Computed values

According to SevenNet-l3i5 (machine-learned potential), Mn2Fe2Co in R3m has a shear modulus (Hill average) of 102.4 GPa, a Young's modulus (Hill average) of 276.1 GPa, an elastic constant C11 of 462.3 GPa, an elastic constant C12 of 216.8 GPa, an elastic constant C13 of 202.3 GPa and an elastic constant C33 of 568.0 GPa.
At the PET-MAD-S 1.6 (machine-learned potential) level, RaAgSF in P4/nmm shows a shear modulus (Hill average) of 18.01 GPa, a Young's modulus (Hill average) of 48.17 GPa, an elastic constant C11 of 86.32 GPa, an elastic constant C12 of 27.26 GPa, an elastic constant C13 of 39.60 GPa and an elastic constant C33 of 60.74 GPa.
According to PET-OMat-S (machine-learned potential), HfZrSbAs in P-6m2 has a shear modulus (Hill average) of 56.50 GPa, a Young's modulus (Hill average) of 144.6 GPa, an elastic constant C11 of 152.4 GPa, an elastic constant C12 of 78.37 GPa, an elastic constant C13 of 85.67 GPa and an elastic constant C33 of 184.4 GPa.
At the MACE-MPA-0 (machine-learned potential) level, SnSi5N8 in Pm shows a shear modulus (Hill average) of 86.79 GPa, a Young's modulus (Hill average) of 223.6 GPa, a highest zone-centre vibration of the computed cell of 999.8 cm⁻¹, an energy of mixing from Si3N4 and Sn3N4 in the P63/m structure of 78.82 meV/atom, a Poisson's ratio (Hill average) of 0.288 and a Vickers hardness (empirical estimate) of 13.11 GPa.
At the DFT-HSE06 level, AuAlSeS in Cm shows a shear modulus (Hill average) of 28.16 GPa, a Young's modulus (Hill average) of 75.19 GPa, an energy of mixing from AuAlS2 and AuAlSe2 in the R-3m structure of 6.567 meV/atom, a Poisson's ratio (Hill average) of 0.335, a longitudinal speed of sound in a polycrystal of 4.156 km/s and a transverse speed of sound in a polycrystal of 2.070 km/s.
According to SevenNet-l3i5+D3(BJ) (machine-learned potential), Ga6Se5S in Cm has a shear modulus (Hill average) of 15.15 GPa, a Young's modulus (Hill average) of 39.50 GPa and a Poisson's ratio (Hill average) of 0.304.
At the DFT-PBEsol level, Ba2GeBi2 in C2/m shows a shear modulus (Hill average) of 13.61 GPa, a Young's modulus (Hill average) of 35.76 GPa, a Poisson's ratio (Hill average) of 0.313, a longitudinal speed of sound in a polycrystal of 2.655 km/s, a transverse speed of sound in a polycrystal of 1.384 km/s and an elastic Debye temperature of 139.9 K.
At the MACE-MPA-0 (machine-learned potential) level, Hf5Se8 in C2/m shows a shear modulus (Hill average) of 31.65 GPa, a Young's modulus (Hill average) of 79.30 GPa, a highest zone-centre vibration of the computed cell of 210.3 cm⁻¹, a Poisson's ratio (Hill average) of 0.253, a longitudinal speed of sound in a polycrystal of 3.416 km/s and a transverse speed of sound in a polycrystal of 1.965 km/s.
According to PET-OMat-S (machine-learned potential), BaCaZnIn in F-43m has a shear modulus (Hill average) of 13.50 GPa, a Young's modulus (Hill average) of 34.71 GPa, an elastic constant C11 of 39.81 GPa, an elastic constant C12 of 20.58 GPa, an elastic constant C44 of 16.95 GPa and a Poisson's ratio (Hill average) of 0.286.
According to PET-OMat-S (machine-learned potential), RbAlPH in P63mc has a shear modulus (Hill average) of 23.32 GPa, a Young's modulus (Hill average) of 57.32 GPa, an elastic constant C11 of 80.02 GPa, an elastic constant C12 of 28.93 GPa, an elastic constant C13 of 14.84 GPa and an elastic constant C33 of 51.52 GPa.
According to MACE-MPA-0 (machine-learned potential), In2Al2PAs3 in Cmm2 has a shear modulus (Hill average) of 27.94 GPa, a Young's modulus (Hill average) of 73.71 GPa, a Poisson's ratio (Hill average) of 0.319, a Vickers hardness (empirical estimate) of 4.219 GPa, a longitudinal speed of sound in a polycrystal of 4.897 km/s and a transverse speed of sound in a polycrystal of 2.524 km/s.
According to DFT-PBEsol, Cd2Hg3STe4 in Cm has a shear modulus (Hill average) of 14.23 GPa, a Young's modulus (Hill average) of 38.50 GPa, a Poisson's ratio (Hill average) of 0.353, a longitudinal speed of sound in a polycrystal of 2.984 km/s, a transverse speed of sound in a polycrystal of 1.422 km/s and an elastic Debye temperature of 149.5 K.
According to MACE-MPA-0 (machine-learned potential), CoNiCuAl in F-43m has a shear modulus (Hill average) of 61.73 GPa, a Young's modulus (Hill average) of 165.0 GPa, an elastic constant C11 of 196.9 GPa, an elastic constant C12 of 153.8 GPa, an elastic constant C44 of 120.6 GPa and a Poisson's ratio (Hill average) of 0.336.
According to MACE-MPA-0 (machine-learned potential), Mn5Ge in Cmmm (remark: doubtful: it relaxed to a cell whose proportions differ from the given one's by over 8%) has a shear modulus (Hill average) of 70.00 GPa, a Young's modulus (Hill average) of 182.9 GPa, a Poisson's ratio (Hill average) of 0.307, a longitudinal speed of sound in a polycrystal of 5.473 km/s, a transverse speed of sound in a polycrystal of 2.890 km/s and an elastic Debye temperature of 426.5 K.
According to DFT-PBEsol, W2S5O in C2/m has a shear modulus (Hill average) of 14.46 GPa, a Young's modulus (Hill average) of 37.35 GPa, a Poisson's ratio (Hill average) of 0.291, a longitudinal speed of sound in a polycrystal of 3.348 km/s, a transverse speed of sound in a polycrystal of 1.817 km/s and an elastic Debye temperature of 204.3 K.
According to DFT-PBEsol, AgCuIn2Te4 in I-42m has a shear modulus (Hill average) of 17.06 GPa, a Young's modulus (Hill average) of 45.74 GPa, an elastic constant C11 of 62.04 GPa, an elastic constant C12 of 40.97 GPa, an elastic constant C13 of 40.84 GPa and an elastic constant C33 of 61.38 GPa.
According to PET-OMat-S (machine-learned potential), CrIrNi in P2_1/m has a shear modulus (Hill average) of 112.2 GPa, a Young's modulus (Hill average) of 292.3 GPa, a Poisson's ratio (Hill average) of 0.302, a longitudinal speed of sound in a polycrystal of 5.390 km/s, a transverse speed of sound in a polycrystal of 2.871 km/s and an elastic Debye temperature of 413.6 K.
At the PET-OMat-S (machine-learned potential) level, CsLiI2 in Immm shows a shear modulus (Hill average) of 4.72 GPa, a Young's modulus (Hill average) of 12.30 GPa, a Poisson's ratio (Hill average) of 0.304, a longitudinal speed of sound in a polycrystal of 2.131 km/s, a transverse speed of sound in a polycrystal of 1.130 km/s and an elastic Debye temperature of 106.3 K.
At the DFT-r2SCAN level, Rh2NiInB in P4/mmm shows a shear modulus (Hill average) of 89.06 GPa, a Young's modulus (Hill average) of 233.3 GPa, an elastic constant C11 of 387.9 GPa, an elastic constant C12 of 127.8 GPa, an elastic constant C13 of 116.9 GPa and an elastic constant C33 of 346.3 GPa.
At the MACE-MPA-0 (machine-learned potential) level, Nb4Mn4Ru4Al3Ga in P-43m shows a shear modulus (Hill average) of 103.4 GPa, a Young's modulus (Hill average) of 266.1 GPa, a highest zone-centre vibration of the computed cell of 330.0 cm⁻¹, an energy of mixing from NbMnRuGa and NbMnRuAl in the F-43m structure of 2.098 meV/atom, a Poisson's ratio (Hill average) of 0.286 and a longitudinal speed of sound in a polycrystal of 6.481 km/s.
At the EAM (force field) level, W4Mo3 in C2/m shows a shear modulus (Hill average) of 141.9 GPa, a Young's modulus (Hill average) of 366.2 GPa, a Poisson's ratio (Hill average) of 0.290, a longitudinal speed of sound in a polycrystal of 5.603 km/s, a transverse speed of sound in a polycrystal of 3.046 km/s and an elastic Debye temperature of 402.6 K.
At the PET-OMAD-S (machine-learned potential) level, Rh2AuIn in P4/mmm shows a shear modulus (Hill average) of 52.43 GPa, a Young's modulus (Hill average) of 143.8 GPa, an elastic constant C11 of 300.7 GPa, an elastic constant C12 of 78.30 GPa, an elastic constant C13 of 180.1 GPa and an elastic constant C33 of 205.6 GPa.
At the DFT-r2SCAN level, Gd2S3-type Sc2O3 shows a shear modulus (Hill average) of 81.54 GPa, a Young's modulus (Hill average) of 212.7 GPa, a Poisson's ratio (Hill average) of 0.304, a longitudinal speed of sound in a polycrystal of 8.086 km/s, a transverse speed of sound in a polycrystal of 4.287 km/s and an elastic Debye temperature of 655.1 K. Experimentally, Sc2O3 (Ia-3) has a Young's modulus of 228 GPa (polycrystal, 99.8% dense, ultrasonic pulse-echo), a Poisson's ratio of 0.288 (polycrystal, 99.8% dense, ultrasonic pulse-echo), a longitudinal speed of sound of 8.8 km/s (at room temperature, by ultrasonic pulse-echo, on a polycrystal) and a transverse speed of sound of 4.8 km/s (at room temperature, by ultrasonic pulse-echo, on a polycrystal). Experimentally, Sc2O3 (cubic, Ia-3) has a shear modulus of 90 GPa (293 K).
According to PET-MAD-S 1.6+D3(BJ) (machine-learned potential), CsNaMg2Bi2 in P4mm has a shear modulus (Hill average) of 11.19 GPa, a Young's modulus (Hill average) of 28.01 GPa, an elastic constant C11 of 49.41 GPa, an elastic constant C12 of 1.58 GPa, an elastic constant C13 of 11.00 GPa and an elastic constant C33 of 26.31 GPa.